{"compound": "SnCuNiLi", "space_group": "F-43m", "method": "DFT (r2SCAN)", "volume [Å³ per atom]": 13.8}
{"compound": "PdMgGd", "space_group": "P-62m", "method": "DFT (r2SCAN)", "volume [Å³ per atom]": 22.0, "lab value": "volume 21.88 Å³/atom (diffraction)"}
{"compound": "ZrRe2", "space_group": "P63/mmc", "method": "DFT (r2SCAN)", "volume [Å³ per atom]": 17.4}
{"compound": "Ru2Bi2O7 pyrochlore", "method": "DFT (r2SCAN)", "volume [Å³ per atom]": 12.5}
{"compound": "FeMo5B2", "space_group": "I4/mcm", "method": "DFT (r2SCAN)", "volume [Å³ per atom]": 12.6}
{"compound": "Ti8O11", "space_group": "C2/m", "method": "r2SCAN+U", "volume [Å³ per atom]": 10.9}
{"compound": "LaReC2", "space_group": "Cmcm", "method": "DFT (r2SCAN)", "volume [Å³ per atom]": 15.8}
{"compound": "ReV2Ti5", "space_group": "I4/mmm", "method": "DFT (r2SCAN)", "volume [Å³ per atom]": 15.9}